DFT results

| Formula | Space group | System | Functional | Remark | Result | lab value |
|---|---|---|---|---|---|---|
| ordered SrAg3Al0.5Ga1.5 | P-6m2 | - | MACE-MPA-0 (machine-learned potential) | - | enthalpy of formation -0.3 eV atom⁻¹ | - |
| BaCd3Zn | I4mm | - | vdW-DF2 | - | enthalpy of formation -0.4 eV atom⁻¹ | - |
| ordered Mg0.5Zn0.5O | P-6m2 | +3% equibiaxial strain in (10-10), other strain components zero | HSE06 hybrid DFT | - | calculated energy band gap 2.6 eV | Mg0.5Zn0.5O (alloy, P63mc): band gap = 4.5 eV (film) |
| TiB | Cmcm | - | HSE06 hybrid DFT | - | mean atomic volume 10 Å³/atom | TiB (Pnma): volume = 10.67 Å³/atom (diffraction) |
| In3GaB2P6 | P3m1 | - | r2SCAN-L | - | mean atomic volume 20 Å³/atom | - |
| AgCuSb | F-43m | -4.5% equibiaxial strain in (001), other strain components zero | HSE06 hybrid DFT | - | lowest optical phonon frequency at Γ (imaginary shown as negative) 118.0 cm^-1 | - |
| gallium antimonide | R-3m | - | r2SCAN meta-GGA | - | calculated energy band gap 0.2 eV | GaSb (phase not stated): band gap = 0.67 eV (near room temperature) |
| Be2Hg2S5Zn | I-4m2 | uniaxial [110] strain of -1.2% | DFT (PBEsol) | - | strain-induced change in total energy 0.487 meV per atom; uniaxial stress (+ tensile, − compressive) -0.670 GPa | - |
| CrF6InPb | P3 | - | DFT-LDA | - | mean atomic volume 14 Å³/atom | - |
| Au2Ga2HfLa | P-6m2 | - | HSE03 | - | electronic DOS in a window of about ±0.2 eV centered on the Fermi energy 0.616 states/eV per atom | - |
| Br2HLa | R3m | - | rVV10 | - | calculated minimum vertical band gap 3.512 eV | - |
| Au2HgS3SiTe | Cm | biaxial ε∥ = +2.25%, (001) plane | r2SCAN meta-GGA | - | unit-cell parameter a 9.320 Å; lattice constant b 7.897 Å; unit cell dimension c 7.135 Å; calculated density 6.821 g/cm^3; average distance from each atom to its closest neighbor 2.312 Å; smallest first-neighbour distance of tellurium 2.561 Å | - |
| indium bismuthide | P4/nmm | - | DFT-LDA | - | electronic DOS in a window of about ±0.2 eV centered on the Fermi energy 0.268 states/eV per atom; average electron speed at the Fermi level 6.599 10⁵ m/s | - |
| AuSe2Y | R-3m | - | mBJ | - | average electron effective mass 0.38 m_0 | - |
| ordered Hg0.25Cd0.75S0.5Se0.5 | Pmm2 | - | mBJ | - | hole effective mass mh* harmonically averaged over directions 0.421 m_0 | - |
| CoMn2Sn | F-43m | - | r2SCAN meta-GGA | - | total magnetic moment per atom 2.2 μB/atom | saturation moment per atom = 0.745 μB (polycrystal, 5 K, SQUID) |
| inverse perovskite OPbSr3 | - | biaxial ε∥ = +1%, (110) plane | r2SCAN meta-GGA | doubtful: the gap is so narrow that the bands may be crossed or inverted | calculated minimum vertical band gap 0.038 eV | - |
| AlTa2 | I4/mmm | - | OFR2 | - | mean atomic volume 17 Å³/atom | - |
| Ir2Sc3Sn3 | P-62m | - | HSE06 hybrid DFT | - | electronic DOS in a window of about ±0.2 eV centered on the Fermi energy 0.304 states/eV per atom | - |
| ScCo4Au | F-43m | - | SevenNet-0 (machine-learned potential) | - | lowest optical phonon frequency at Γ (imaginary shown as negative) 77.96 cm^-1 | - |
| AsAuCuO4 | I-4 | - | PBEsol+U | - | electronic DOS in a window of about ±0.2 eV centered on the Fermi energy 0.434 states/eV per atom | - |
| ordered Cd0.25Hg0.25Zn0.5Se | P-42m | +3% shear, axes [110] and [001] | MS-B86bl | - | calculated minimum vertical band gap 0.552 eV | - |
| CdMgSe3Zn | P3m1 | - | r2SCAN meta-GGA | - | lowest optical phonon frequency at Γ (imaginary shown as negative) 39.49 cm^-1 | - |
| HfS6Se2Sn3 | C2/m | - | GW (G₀W₀@r2SCAN) | - | calculated minimum vertical band gap 1.337 eV | - |